{"formula": "Ta2O5", "sg": "I4/mmm", "experimental value": "Ta2O5 (Amm2): band gap = 4.0 eV (powder, diffuse reflectance)", "xc": "vdW-DF2", "calculated smallest direct gap [eV]": 1.607}
{"formula": "PtSSe", "sg": "P-1", "case": "ordered P-1 structure with 54% unlike-atom pairs", "xc": "PBE+D3(BJ)", "density of states within about 0.4 eV of the Fermi level [states/eV per atom]": 0.191, "energy relative to the C2/m order [meV/atom]": -0.316}
{"formula": "delta′-NbN", "sg": "P63/mmc", "xc": "PBEsol", "lowest optical phonon at the zone centre (negative if imaginary) [cm⁻¹]": 178.2}
{"formula": "HfO6PbSr2", "sg": "Fm-3m", "case": "P = 4.5 GPa", "xc": "mBJ", "electron effective mass [electron masses]": 0.44}
{"formula": "AlAs6In5", "sg": "Cm", "case": "uniaxial [010] strain of -1%", "xc": "PBEsol", "lattice constant a [Å]": 7.388, "lattice constant b [Å]": 12.62, "lattice constant c [Å]": 7.388, "density [g/cm³]": 5.381, "mean distance to the nearest neighbour [Å]": 2.554, "shortest distance from As to its first shell of neighbours [Å]": 2.472}
{"formula": "CoSc6Te2", "sg": "P-62m", "xc": "MACE-MPA-0 (machine-learned potential)", "volume [Å³ per atom]": 21.8}
{"formula": "S5TaV", "sg": "Amm2", "xc": "SevenNet-0 (machine-learned potential)", "volume [Å³ per atom]": 23.5}
{"formula": "MoS8TaW2", "sg": "P-6m2", "xc": "GFN1-xTB (tight binding)", "bulk modulus [GPa]": 60}
{"formula": "rhombohedral BN", "experimental value": "BN (F-43m): volume = 5.91 Å³/atom (diffraction)", "xc": "vdW-DF-cx", "volume [Å³ per atom]": 8.6}
{"formula": "SnGe2Si3N8", "sg": "Pm", "case": "-1% uniaxial strain along [001]", "xc": "PBE+D3(BJ)", "volume [Å³ per atom]": 12.0}
{"formula": "PbBi2Se4", "case": "sheet, +3% uniaxial strain in its plane, at right angles to a shortest lattice vector, other dimensions held", "xc": "HSE06@PBE", "calculated band gap [eV]": 1.20}
{"formula": "Se5Ta2Te3W2", "sg": "P3m1", "case": "+4.5% biaxial strain in (0001), no Poisson relaxation", "xc": "LDA", "remark": "doubtful: the average over energy may be far from the value at the Fermi level itself, and can even change the other way", "density of states within about 0.4 eV of the Fermi level [states/eV per atom]": 0.374}
{"formula": "rutile TiO2", "sg": "P42/mnm", "experimental value": "highest zone-centre phonon = 828 cm⁻¹ (300 K, polarised Raman)", "xc": "PBEsol", "remark": "without LO-TO splitting", "highest zone-center phonon [cm⁻¹]": 794}
{"formula": "MoSi8Ta2W", "sg": "C222", "xc": "MACE-MPA-0 (machine-learned potential)", "volume [Å³ per atom]": 13.9}
{"formula": "Ni2AsSb", "sg": "Cm", "xc": "revPBE", "density of states within about 0.4 eV of the Fermi level [states/eV per atom]": 0.505}
{"formula": "NOZr2", "sg": "R-3m", "case": "P = 10 GPa", "xc": "RPBE", "density of states within about 0.2 eV of the Fermi level [states/eV per atom]": 0.375, "mean Fermi velocity [10⁵ m/s]": 7.643}
{"formula": "ordered CuCl0.2Br0.8", "sg": "I4/mmm", "xc": "r2SCAN", "remark": "doubtful: it includes the strain energy of another functional's geometry", "formation energy [eV per atom]": -0.30}
{"formula": "AsBiNa2S6Sn", "sg": "P3", "xc": "PBE", "calculated smallest direct gap [eV]": 1.494}
{"formula": "AsGaInP", "sg": "P3m1", "case": "+3% biaxial strain in (0001), no Poisson relaxation", "xc": "r2SCAN+D3(BJ)", "energy relative to the unstrained cell [meV/atom]": 21.04, "mean in-plane stress, positive in tension [GPa]": 4.472}
{"formula": "ZrHf2SSe5", "sg": "P3m1", "case": "+1% uniaxial strain along [0001]", "xc": "r2SCAN+rVV10", "mean transverse strain [%]": -0.051}
{"formula": "MoN", "sg": "I4/mmm", "xc": "PBE+D2", "density of states within about 0.2 eV of the Fermi level [states/eV per atom]": 0.478}
{"formula": "ordered Na0.5Li0.5H", "sg": "P4/mmm", "case": "+2% (001) biaxial strain", "xc": "PBE", "electron effective mass [electron masses]": 0.47}
{"formula": "Pb2SSe", "sg": "P4/nmm", "xc": "rVV10", "remark": "without LO-TO splitting", "highest zone-center phonon [cm⁻¹]": 180}
{"formula": "O6PbSrTi2", "sg": "P4/mmm", "case": "in the PbCaTi2O6 lattice", "xc": "PBE", "remark": "doubtful", "electron effective mass [electron masses]": 0.63}
{"formula": "AlB3P4", "sg": "Pmm2", "case": "P = 1 GPa", "xc": "PBE+D3(BJ)", "volume [Å³ per atom]": 16.3}
{"formula": "Cl2Li5N", "sg": "R-3m", "case": "P = 6 GPa", "xc": "PBEsol", "remark": "without LO-TO splitting", "highest zone-center phonon [cm⁻¹]": 731}
{"formula": "K2NbO6Ta", "sg": "R3m", "case": "+2.25% biaxial strain in (0001), no Poisson relaxation", "xc": "r2SCAN", "calculated smallest direct gap [eV]": 2.949}
{"formula": "AsCr2", "sg": "P4/nmm", "experimental value": "ordered moment = 0.4 μB (Cu2Sb type, for Cr, M(I) site)", "xc": "r2SCAN", "remark": "doubtful", "density of states within about 0.4 eV of the Fermi level [states/eV per atom]": 0.800, "largest spin moment on one atom [μB]": 2.356}
{"formula": "Cs2SnI6", "sg": "Fm-3m", "case": "-1% uniaxial strain along [001]", "xc": "PET-OMAD-S+D3(BJ) (machine-learned potential)", "energy relative to the unstrained cell [meV/atom]": 0.170, "uniaxial stress, positive in tension [GPa]": -0.145}
{"formula": "AgLiO", "sg": "P4/mmm", "case": "P = 2.5 GPa", "xc": "PET-OMAD-S (machine-learned potential)", "volume [Å³ per atom]": 11.3}
{"formula": "TaS2", "case": "sheet, +3.2% biaxial strain in its plane", "xc": "BLYP", "density of states within about 0.2 eV of the Fermi level [states/eV per atom]": 0.731, "energy relative to the unstrained cell [meV/atom]": 22.38, "mean in-plane stress, positive in tension [N/m]": 2.919}
{"formula": "ordered Sn0.375Si0.625", "sg": "C2/c", "case": "uniaxial [100] strain of -2.4%", "xc": "GFN1-xTB (tight binding)", "volume [Å³ per atom]": 25.3}